Simulation summary

Compound	Space group	Case	Theory	Remark	Result	experiment
UVO5	Pbcm, #57	at 600 K	r2SCAN+U	-	a-axis lattice thermal conductivity 4.7 W/m-K; κ_lat (b axis) 1.9 W/m-K; κL along c 3.6 W/m-K	-
γ-Nb4N3	I4/mmm, #139	at 600 K	r²SCAN	metallic, and in good metals electrons carry most of the heat; by r2SCAN, their part is 20 W/(m K) at 300 K; the lattice part leaves out scattering by electrons, so may be too high	phononic part of the thermal conductivity 12 W/m-K; phonon thermal conductivity of the isotopically pure crystal 12 W/m-K; phonon thermal conductivity for a grain size of 100 nm 10 W/m-K; phononic thermal diffusivity 3.7 mm²/s; constant-volume heat capacity 3.26 MJ/(m³ K); heat-capacity-weighted phonon–phonon linewidth in per cent of frequency 0.87	-
Sc2SeS2	Immm, #71	at 300 K	r²SCAN	-	percentage ratio of third-order to harmonic forces under classical thermal sampling 18; four-phonon percentage of the total scattering rate of heat-carrying phonons 12; percentage contribution of tunneling to thermal conductivity 1	-
Cu2MgSiSe2S2	Fmm2, #42	free holes	HSE06 with spin–orbit coupling	-	peak relaxation-time-normalized power factor at 300 K 22 ×10¹⁰ W/(m K² s); peak relaxation-time-normalized power factor at 600 K 54 ×10¹⁰ W/(m K² s); peak relaxation-time-normalized power factor at 900 K 80 ×10¹⁰ W/(m K² s)	-
Si2TeSe3	Cm	-	r2SCAN with spin–orbit coupling	-	intrinsic carrier concentration at 900 K 1.2e+16 per cm³	-
rhombohedral alite (Ca3SiO5)	-	-	r²SCAN	-	electron Fröhlich coupling constant 2.32; polaron binding energy E_pol (electron) 156 meV; polaronic electron mass 0.77 m0; dimensionless Fröhlich hole–phonon coupling constant 7.19; mean energy of the longitudinal polar phonons 65 meV	-
P	Pm	-	r2SCAN+rVV10 and r2SCAN	-	electron Fröhlich coupling constant 0.040; polaron binding energy E_pol (electron) 1.4 meV; polaronic electron mass 0.68 m0; dimensionless Fröhlich hole–phonon coupling constant 0.036; polaron binding energy for holes 1.3 meV; hole effective mass including the polaron correction 0.67 m0	-
TiCuSn	P63mc	-	r²SCAN	-	rms thermal displacement of Ti atoms parallel to c at 298 K 0.080 Å; root mean square atomic displacement (Ti, ⊥ c, 298 K) 0.078 Å; rms thermal displacement of Cu atoms parallel to c at 298 K 0.132 Å; root mean square atomic displacement (Cu, ⊥ c, 298 K) 0.085 Å; rms thermal displacement of Sn atoms parallel to c at 298 K 0.091 Å; root mean square atomic displacement (Sn, ⊥ c, 298 K) 0.074 Å	-
D022 NbAl3	I4/mmm	at 300 K	r²SCAN	metallic, and in good metals electrons carry most of the heat; the lattice part leaves out scattering by electrons, so may be too high	a-axis lattice thermal conductivity 41 W/m-K; κ_lat (b axis) 41 W/m-K; κL along c 20 W/m-K	-
alpha-SnS	Pnma, #62	at 300 K	r2SCAN+rVV10	-	a-axis lattice thermal conductivity 1.4 W/m-K; κ_lat (b axis) 3.9 W/m-K; κL along c 2.4 W/m-K	thermal conductivity 1.23 W/(m K) (polycrystal, 295 K, less the electrons' part, laser flash), thermal conductivity 2.42 W/(m K) (single crystal, 300 K, light flash and DSC)
SrBi3Fe3TiO12	R3, #146	-	r2SCAN+U and HSE06	-	low-frequency dielectric constant 44	-
SrCoRhO6	P1, #1	-	r2SCAN+U and HSE06	-	maximum longitudinal piezoelectric stress coefficient 0.21 C/m²; maximum longitudinal piezoelectric strain constant 2.5 pC/N; highest shear-mode piezoelectric charge coefficient 9.0 pC/N; magnitude of the hydrostatic piezoelectric coefficient dh 1.4 pC/N; largest longitudinal piezoelectric voltage constant 13.7 mV m/N; maximum k_t² 0.1 %	-
Al2HfO5	Cmcm, #63	free holes	r2SCAN with spin–orbit coupling	-	absolute Seebeck coefficient S(T = 900 K) at doping level N = 1e+18 cm⁻³ 801 uV/K; absolute Seebeck coefficient S(T = 900 K) at doping level N = 1e+19 cm⁻³ 602 uV/K; absolute Seebeck coefficient S(T = 900 K) at doping level N = 1e+20 cm⁻³ 406 uV/K; absolute Seebeck coefficient S(T = 900 K) at doping level N = 1e+21 cm⁻³ 220 uV/K	-
ordered Mg0.25Zn0.75Te	I-42m, #121	-	r2SCAN and r2SCAN+rVV10	-	ordinary index of refraction no (E ⊥ c) 2.647; n (E ∥ c) 2.640	-
Mg2Si2As3P	C2, #5	-	HSE06 with spin–orbit coupling	-	σ/τ in the direction of maximum conductivity at zero doping and T = 900 K 5.5e-05 ×10¹⁸ per Ω m s; undoped electrical conductivity normalised by relaxation time τ (second principal axis, 900 K) 5.4e-05 ×10¹⁸ per Ω m s; electrical conductivity divided by relaxation time (undoped, third-best conducting axis, 900 K) 5.4e-05 ×10¹⁸ per Ω m s	-
Ag2PdF6	P42/mnm	-	r2SCAN with spin–orbit coupling	The undoped crystal's own electrons and holes change the coefficient by 10 μV/K or more up to 10¹⁸ per cm³ at 600 K and up to 10²⁰ at 900 K, and the second set's often at heavier doping and lower temperature too. Those values, of which some even have their sign reversed, hang on the gap, and on giving electrons and holes the same relaxation time. r2SCAN usually makes a gap too narrow. HSE06 gives these bands a gap of 1.92 eV; The holes are so heavy that they may hop rather than move in bands, which the calculation assumes	intrinsic thermopower at 600 K -651 uV/K; intrinsic thermopower at 900 K -449 uV/K	-